DFT results

crystal  symmetry  case  method  remark  result  measured
InBi3Sb4O12  P1, No. 1  -  r²SCAN  doubtful: two programs disagree under PBEsol  lattice constant a 5.085 Å  -
InAlPSb  Pmm2, No. 25  -  r²SCAN  -  lattice constant a 4.212 Å; lattice constant b 4.285 Å; lattice constant c 6.040 Å; density 4.486 g/cm³; mean distance to the nearest neighbour 2.530 Å; shortest distance from P to its first shell of neighbours 2.443 Å  -
InGaS2  P21/m, No. 11  biaxially strained by +1.6% in the (010) plane  HSE  -  lattice constant a 7.040 Å; lattice constant b 3.716 Å; lattice constant c 9.741 Å; density 3.439 g/cm³; mean distance to the nearest neighbour 2.377 Å; shortest distance from Ga to its first shell of neighbours 2.195 Å  -
Cs2Cu2Cl2IBr  Amm2, No. 38  +1.5% [001] uniaxial strain  HSE  -  lattice constant a 7.549 Å; lattice constant b 4.418 Å; lattice constant c 15.98 Å; density 4.178 g/cm³; mean distance to the nearest neighbour 2.722 Å; shortest distance from Cs to its first shell of neighbours 3.472 Å  -
RbBaSrO6I  R3, No. 146  -  r²SCAN  -  lattice constant a 6.051 Å; lattice constant c 17.38 Å; density 4.819 g/cm³; mean distance to the nearest neighbour 2.124 Å  -
chalcopyrite copper indium diselenide  I-42d, No. 122  biaxially strained by +0.8% in the (110) plane  r²SCAN  -  lattice constant a 5.807 Å; lattice constant c 11.77 Å; density 5.631 g/cm³; mean distance to the nearest neighbour 2.478 Å; shortest distance from In to its first shell of neighbours 2.625 Å; longest distance from In to its first shell of neighbours 2.630 Å  unstrained CuInSe2 (chalcopyrite, I-42d): a = 5.783 Å, density = 5.77 g/cm³
CuAl2-type AgIn2  -  P = 1 GPa  r²SCAN  -  lattice constant a 6.820 Å; lattice constant c 5.701 Å; density 8.455 g/cm³; mean distance to the nearest neighbour 2.915 Å; shortest distance from In to its first shell of neighbours 2.947 Å; longest distance from In to its first shell of neighbours 2.989 Å  AgIn2 (CuAl2 type, I4/mcm) at ambient pressure: a = 6.883, c = 5.615 Å
Zn6S5Se  R3m, No. 160  -  r²SCAN  -  lattice constant a 3.841 Å; lattice constant c 56.57 Å; density 4.352 g/cm³; mean distance to the nearest neighbour 2.341 Å  -
Fe2AlGe  Fm-3m, No. 225  -  GGA-PBEsol  -  lattice constant a 5.659 Å; density 7.746 g/cm³; mean distance to the nearest neighbour 2.450 Å  -
VCo3Ga2  P4/mmm, No. 123  -  r²SCAN  -  lattice constant a 2.711 Å; lattice constant c 9.385 Å; density 8.842 g/cm³; mean distance to the nearest neighbour 2.465 Å  -
GaAl5P6  P-4m2, No. 115  P = 2 GPa  r²SCAN  -  lattice constant a 3.842 Å; lattice constant c 16.27 Å; density 2.699 g/cm³; mean distance to the nearest neighbour 2.351 Å; shortest distance from Al to its first shell of neighbours 2.349 Å; longest distance from Al to its first shell of neighbours 2.353 Å  -
GdScO2  R-3m, No. 166  P = 12 GPa  GGA-PBEsol  -  lattice constant a 3.465 Å; lattice constant c 17.94 Å; density 6.254 g/cm³; mean distance to the nearest neighbour 2.027 Å  -
SnSSe  P63mc, No. 186  -  r2SCAN+D3(BJ)  -  lattice constant a 3.743 Å; lattice constant c 12.14 Å; density 5.179 g/cm³; mean distance to the nearest neighbour 2.627 Å  -
PdSn2  Fm-3m  -  r²SCAN  -  lattice constant a 6.482 Å; density 8.386 g/cm³; mean distance to the nearest neighbour 2.807 Å; mean distance from Sn to its 4 nearest neighbours 2.807 Å  -
Pd4PtAg4  I4/mmm, No. 139  -1% [001] uniaxial strain  r²SCAN  -  lattice constant a 8.582 Å; lattice constant c 3.874 Å; density 12.25 g/cm³; mean distance to the nearest neighbour 2.788 Å; shortest distance from Ag to its first shell of neighbours 2.788 Å; longest distance from Ag to its first shell of neighbours 2.910 Å  -
calcite (calcium carbonate)  -  -  HSE  -  lattice constant a 5.017 Å; lattice constant c 17.13 Å; density 2.671 g/cm³; mean distance to the nearest neighbour 1.503 Å; shortest distance from Ca to its first shell of neighbours 2.373 Å; longest distance from Ca to its first shell of neighbours 2.373 Å  a = 4.99, c = 17.1 Å (calcite), density = 2.71 g/cm³ (calcite, at STP)
Y2AlSi2  Immm, No. 71  -  r²SCAN  -  lattice constant a 4.077 Å; lattice constant b 5.710 Å; lattice constant c 8.750 Å; density 4.255 g/cm³; mean distance to the nearest neighbour 2.686 Å; shortest distance from Si to its first shell of neighbours 2.403 Å  a = 4.05, b = 5.748, c = 8.663 Å (single crystal, single-crystal X-ray diffraction, on the paper's own axes)
wurtzite beryllium sulfide  -  P = 4 GPa  r²SCAN  -  lattice constant a 3.392 Å; lattice constant c 5.597 Å; density 2.446 g/cm³; mean distance to the nearest neighbour 2.082 Å; shortest distance from S to its first shell of neighbours 2.082 Å; longest distance from S to its first shell of neighbours 2.091 Å  BeS (ZnS type, F-43m) at ambient pressure: density = 2.36 g/cm³
Mg2RuIn  Imm2, No. 44  -  r²SCAN  -  lattice constant a 3.537 Å; lattice constant b 4.420 Å; lattice constant c 8.962 Å; density 6.269 g/cm³; mean distance to the nearest neighbour 2.772 Å  -
MgSc2Ir  Fm-3m, No. 225  -  r²SCAN  -  lattice constant a 6.667 Å; density 6.867 g/cm³; mean distance to the nearest neighbour 2.887 Å  -
LaCoP  I41md  -  r²SCAN  -  lattice constant a 4.075 Å; lattice constant c 13.59 Å; density 6.734 g/cm³; mean distance to the nearest neighbour 2.524 Å; shortest distance from Co to its first shell of neighbours 2.301 Å; longest distance from Co to its first shell of neighbours 2.314 Å  -
Ag2ZnCl4  I-4, No. 82  -  r²SCAN  -  lattice constant a 5.714 Å; lattice constant c 10.96 Å; density 3.925 g/cm³; mean distance to the nearest neighbour 2.367 Å  -
ZnSiAsP  I212121, No. 24  -  r²SCAN  -  lattice constant a 5.468 Å; lattice constant b 5.506 Å; lattice constant c 10.70 Å; density 4.109 g/cm³; mean distance to the nearest neighbour 2.318 Å  -
Al4P3As  Amm2, No. 38  biaxially strained by -3% in the (010) plane  r²SCAN  -  lattice constant a 3.789 Å; lattice constant b 7.969 Å; lattice constant c 10.71 Å; density 2.832 g/cm³; mean distance to the nearest neighbour 2.343 Å; shortest distance from Al to its first shell of neighbours 2.332 Å  -